Computed values

compound & symmetry & system & theory & remark & theoretical smallest direct gap [eV] & measured \\
\hline
Cs$_{3}$CuO & P6$_{3}$/mmc & -1% uniaxial strain along [1-100] & PBE+D3(BJ) & - & 1.409 & - \\
In$_{3}$Al$_{2}$B$_{3}$N$_{8}$ & Pmm2 & - & PBEsol+D3(BJ) & doubtful: the gap is so narrow that the bands may be crossed or inverted & 0.062 & - \\
HfZrTi2O8 & Cm & - & hybrid DFT (HSE06) & doubtful: the cell may not be fully relaxed & 3.911 & - \\
MgZn2O3 & Cmc21 & +3% biaxial strain in the (001) plane & HSE06@PBE & - & 3.048 & MgZn2O3 (alloy, P63mc): band gap 3.99 eV (film, optical transmission) \\
CdI2-type hafnium(IV) sulfide & - & -2% uniaxial strain along [1-100] & GW (G0W0 from LDA) & - & 2.765 & - \\
fluorite-type silicon(IV) oxide & Fm-3m & - & HSE06@PBE & - & 3.652 & SiO2 (P42/mnm): optical gap 8.75 eV (single crystal, 290 K, optical absorption threshold) \\
Li$_{2}$SnMoO$_{6}$ & R-3 & -4.5% biaxial strain in the (0001) plane & hybrid DFT (HSE06) & - & 4.148 & - \\
ordered Sc$_{0.25}$Al$_{0.75}$N & P-43m & - & hybrid DFT (HSE06) & - & 4.980 & - \\
ordered GeS$_{0.125}$Se$_{0.875}$ & Pm & +3% biaxial strain in the (001) plane & HSE06@PBE & - & 1.471 & - \\
In$_{3}$BN$_{4}$ & Pm & - & AM05 & doubtful: the gap is so narrow that the bands may be crossed or inverted & 0.138 & - \\
2H-stannic sulfide & - & -1.2% uniaxial strain along [1-100] & PBEsol+D3 & - & 1.652 & unstrained SnS2 (CdI2 type (C6), P-3m1): smallest direct gap 2.88 eV (direct transition, optical absorption) \\
Cd$_{2}$ZnTe$_{3}$ & Imm2 & -3% biaxial strain in the (010) plane, other dimensions held & DFT (PBEsol) & - & 0.878 & - \\
Ba$_{8}$Sb$_{4}$OH$_{2}$ & I4/mmm & - & HSE03 & - & 0.957 & - \\
K$_{2}$PtH$_{4}$ & I4/mmm & - & DFT (r2SCAN) & - & 3.024 & - \\
ordered MoS$_{0.5}$Se$_{1.5}$ & P-3m1 & +1.5% biaxial strain in the (0001) plane, other dimensions held & DFT-LDA & - & 1.341 & - \\
Mg$_{6}$WSO$_{12}$ & R-3 & - & DFT (PBEsol) & - & 2.998 & - \\
Y2ScInN4 & Cm & - & DFT (PBE) & - & 1.367 & - \\
CsGeI$_{2}$Br & Pmmm & +0.8% biaxial strain in the (001) plane & r2SCAN+rVV10 & - & 1.917 & - \\
GeBi$_{2}$Te$_{4}$ & R-3m & - & hybrid DFT (HSE06) & - & 0.920 & band gap 0.18 eV \\
wurtzite aluminum monophosphide & P6$_{3}$mc & +2% biaxial strain in the (0001) plane, other dimensions held & HSE06@PBE & - & 2.890 & unstrained AlP (zincblende, F-43m): smallest direct gap 3.62 eV (300 K, excitonic gap, photoluminescence) \\
ordered In$_{0.5}$Ga$_{0.5}$Se & P-6m2 & on the lattice of InGaS2 & hybrid DFT (HSE06) & - & 1.827 & - \\
ordered K$_{0.5}$Rb$_{0.5}$H & P4/mmm & - & DFT (r2SCAN) & - & 3.954 & - \\
dipotassium tritelluride & Pnma & +0.75% biaxial strain in the (001) plane & hybrid DFT (HSE06) & doubtful: the k-points may have missed a band edge, or a crossing of bands & 1.587 & - \\
LaScB$_{2}$O$_{6}$ & R-3 & +1.5% uniaxial strain along [11-20] & vdW-DF-C09 & - & 4.723 & - \\
ZnIn$_{2}$SiO$_{6}$ & R-3 & +3% biaxial strain in the (0001) plane, other dimensions held & DFT (PBE) & - & 1.248 & - \\
rock-salt CaS & Fm-3m & - & DFT (r2SCAN) & - & 3.631 & smallest direct gap 5.34 eV (NaCl structure, 2 K, at X) \\
GeSi$_{2}$N$_{4}$ & R3m & at 8 GPa & HSE06@PBE & - & 4.111 & - \\
muriate of potash & - & - & GW (G0W0 from PBE) & - & 7.989 & band gap 8.7 eV \\
W2Se3Te & P3m1 & +3% biaxial strain in the (0001) plane & rev-vdW-DF2 & - & 0.791 & - \\
tetragonal CaTiO3 & I4/mcm & +2.25% uniaxial strain along [100], other dimensions held & DFT (PBEsol) & - & 2.247 & unstrained CaTiO3 (orthorhombic perovskite, Pnma): smallest direct gap 3.5 eV (Gamma-Gamma, approximate) \\
In$_{2}$PBr & P-6m2 & - & rev-vdW-DF2 & - & 0.569 & - \\
Si2GeO6 & C222 & +1.6% uniaxial strain along [100] & HSE06@PBE & - & 6.468 & - \\